Ga3As2N, 2D sheet, with the lattice vectors of Ga3P2N by DFT-PBEsol -> orientationally averaged effective hole mass (harmonic average) 0.531 m_e
K2GeAs2 (Ibam, no. 72) by WC -> orientationally averaged effective hole mass (harmonic average) 0.978 m_e
HfNF (F-43m, no. 216) by DFT-r2SCAN (remark: doubtful) -> orientationally averaged effective hole mass (harmonic average) 1.293 m_e
SnSiO4 (C2, no. 5), under biaxial strain of +1.5% in the (100) plane by DFT-PBE -> orientationally averaged effective hole mass (harmonic average) 1.889 m_e, ΔE vs. the undeformed cell 1.006 meV atom⁻¹, average of the two in-plane principal stresses (tension taken as positive) 0.832 GPa
WMoS2Te2, 2D sheet, biaxial in-plane strain ε = +3% by DFT-PBEsol (remark: doubtful) -> orientationally averaged effective hole mass (harmonic average) 0.484 m_e
BaSrZr2O6 (P4/mmm) by DFT-PBEsol (remark: doubtful) -> orientationally averaged effective hole mass (harmonic average) 1.206 m_e
Cd3SSe2 (Cm, no. 8), [001] axis strained uniaxially by -0.5% by DFT-PBEsol -> orientationally averaged effective hole mass (harmonic average) 0.233 m_e, ΔE vs. the undeformed cell 0.157 meV atom⁻¹, stress along the uniaxial loading direction (positive for tension) -0.294 GPa
GeSi3O8 (C2/m, no. 12) by DFT-PBE -> orientationally averaged effective hole mass (harmonic average) 1.305 m_e
SnGeSi2O8 (Cmm2, no. 35), under biaxial strain of +0.8% in the (100) plane by PBEsol+D3 -> orientationally averaged effective hole mass (harmonic average) 1.425 m_e
CaLa2S4 (calcium lanthanum sulfide) (I-42d, no. 122), ε_biax = +2% in the (001) plane, all other strains zero by DFT-PBEsol -> orientationally averaged effective hole mass (harmonic average) 0.824 m_e, ΔE vs. the undeformed cell 9.330 meV atom⁻¹, average of the two in-plane principal stresses (tension taken as positive) 3.155 GPa
nitratine (NaNO3) (R-3c) by DFT-r2SCAN (remark: doubtful) -> orientationally averaged effective hole mass (harmonic average) 6.781 m_e
HfZrO4 (hafnium zirconium oxide) (P-4m2, no. 115) by DFT-PBEsol (remark: doubtful) -> orientationally averaged effective hole mass (harmonic average) 1.554 m_e
SnSiS4 (P-4m2, no. 115) by PBE+D3(BJ) (remark: doubtful) -> orientationally averaged effective hole mass (harmonic average) 1.087 m_e
MgScGaO4 (magnesium scandium gallium oxide) (R3m, no. 160), under biaxial strain of +1.6% in the (0001) plane by DFT (LDA) -> orientationally averaged effective hole mass (harmonic average) 1.361 m_e
CaI2 (calcium iodide), 2D sheet by DFT-r2SCAN -> orientationally averaged effective hole mass (harmonic average) 0.613 m_e
ScGaO3 (C2/c) by r2SCAN+rVV10 -> orientationally averaged effective hole mass (harmonic average) 2.539 m_e
3R-MoS2, [11-20] axis strained uniaxially by +2.4% by PBE+D3(BJ) -> orientationally averaged effective hole mass (harmonic average) 0.639 m_e, ΔE vs. the undeformed cell 5.941 meV atom⁻¹, stress along the uniaxial loading direction (positive for tension) 4.664 GPa; vs observed: unstrained MoS2 (2H, P63/mmc): hole mass 0.8 m_e (in the basal plane, 20 K, ARPES)
YScInN3 (yttrium scandium indium nitride) (Cm, no. 8), strained +4.5% in shear between [001] and [010] by mBJ -> orientationally averaged effective hole mass (harmonic average) 0.566 m_e
MgSbF5 (P21/c, no. 14), under biaxial strain of +1.6% in the (010) plane by DFT-PBE (remark: doubtful) -> orientationally averaged effective hole mass (harmonic average) 3.193 m_e
InGaAl2Se6 (indium gallium aluminum selenide) (Cm, no. 8) by DFT-PBE (remark: doubtful) -> orientationally averaged effective hole mass (harmonic average) 0.714 m_e
Ca2ZrSnO6 (calcium zirconium tin oxide) (P4/mmm, no. 123) by DFT-PBE (remark: doubtful) -> orientationally averaged effective hole mass (harmonic average) 1.407 m_e
antarcticite (CaH12O6Cl2) by DFT (LDA) -> orientationally averaged effective hole mass (harmonic average) 1.722 m_e
MgSn2ZnO4 (magnesium tin zinc oxide) (P4/nmm, no. 129), at p = 2 GPa by DFT (LDA) -> orientationally averaged effective hole mass (harmonic average) 0.664 m_e
Ba2BiNbO6 (barium bismuth niobium oxide) (I4/m, no. 87) by DFT-PBEsol -> orientationally averaged effective hole mass (harmonic average) 0.394 m_e